First-principles data

compound; space group; case; theory; remark; result; observed
LiAlSi2N4; Pc, monoclinic; -; r2SCAN; -; "density 3.13 g/cm³; energy above competing phases 2 meV/atom; cohesive energy 5.60 eV/atom"; -
K3Al2F9; P4/mmm; -; HSE06; -; theoretical band gap 7.61 eV; -
K2LiRhBr6; P-3m1; -; r2SCAN+rVV10; -; "density 3.92 g/cm³; energy above competing phases 6 meV/atom; cohesive energy 3.18 eV/atom"; -
cesium silver manganese fluoride (CsAgMnF7); P21/m, monoclinic; -; HSE06; -; band gap by HSE06 2.97 eV; -
strontium nickel platinum oxide (SrNi2PtO6); C2, monoclinic; -; r2SCAN; -; magnetic moment 0.00 μB/atom; -
FeS; Pnma; -; r2SCAN; -; "largest atomic moment 3.13 μB; magnetisation 0.00 T; size of the spin polarisation at Fermi level 0.0 %; lead of parallel spins over the best other order -195.5 meV per magnetic atom"; FeS (P-62c): ordered moment = 3.21 μB (for Fe)
CdTiTeO6; P312, trigonal; -; r2SCAN; -; bulk modulus 129 GPa; -
sodium ruthenium niobium oxide (Na2RuNbO6); Fm-3m, cubic; -; r2SCAN; -; magnetic moment 0.00 μB/atom; -
cesium rhodium oxide (CsRhO2); C2/m, monoclinic; -; r2SCAN; -; formation energy -1.12 eV/atom; -
lithium iron oxide (Li2FeO4); I-42d, tetragonal; -; PBE; -; volume 11.9 Å³/atom; -
gadolinium zinc titanium oxide (Gd2ZnTiO6); P21/c, monoclinic; -; r2SCAN; the crystal is unstable; energy given off on taking up solid Si 3.23 eV per Si atom; -
copper zinc manganese oxide (CuZnMn3O8); Cm, monoclinic; -; PBE; -; "density 5.17 g/cm³; energy above competing phases 7 meV/atom; cohesive energy 4.65 eV/atom"; -
ScBe2; P6/mmm; -; r2SCAN; -; "density 2.53 g/cm³; energy above competing phases 113 meV/atom; cohesive energy 3.93 eV/atom; states at Fermi level 0.48 per eV per atom"; -
MgTi2VPd2 intermetallic; P4/mmm, tetragonal; -; r2SCAN; -; "largest atomic moment 1.42 μB; magnetisation 0.00 T; size of the spin polarisation at Fermi level 0.0 %; lead of parallel spins over the best other order -13 meV per magnetic atom"; -
cesium palladium indium fluoride (CsPdInF6); F-43m, cubic; -; r2SCAN; -; formation energy -2.38 eV/atom; -
strontium lanthanum technetium nitride (SrLaTcN4); P21/c, monoclinic; -; r2SCAN+rVV10; -; volume 15.7 Å³/atom; -
Ni2SiP; Pmn21, orthorhombic; -; r2SCAN; -; formation energy -0.44 eV/atom; -
lead chromium vanadium oxide (Pb2CrVO6); P21/m, monoclinic; -; r2SCAN+U; -; "density 7.31 g/cm³; energy above competing phases 36 meV/atom"; -
Sc4(SO3)(SO4)5; P1, triclinic; gap: HSE06, wavelength: 589, thickness: 500; r2SCAN with independent particles and HSE06's gap, at 589 nm; -; "refractive index at 589 nm, if that lies below the direct gap 1.63; birefringence at 589 nm, if that lies below the direct gap 0.043"; -
copper magnesium scandium sulfide (CuMgScS3); R3m, rhombohedral; -; r2SCAN+rVV10; -; volume 17.9 Å³/atom; -
NaCrS2; P-3m1; -; r2SCAN+rVV10; -; "largest atomic moment 2.79 μB; magnetisation 0.00 T; lead of parallel spins over the best other order -0.6 meV per magnetic atom"; NaCrS2 (O3-type layered, rhombohedral, R-3m): ordered moment = 3 μB (for Cr, quoted experimental value)
PH2Cl3; R-3; no spin; r2SCAN+D4; -; volume 20.4 Å³/atom; -
ordered Hf0.5Zr0.5O2; P-4m2, tetragonal; -; r2SCANh; -; magnetic moment 0.00 μB/atom; -
ilmenite-type CoMnO3; -; -; PBE; -; magnetic moment 0.00 μB/atom; saturation moment per atom = 0.144 μB (ilmenite, extrapolated to 0 K and infinite field)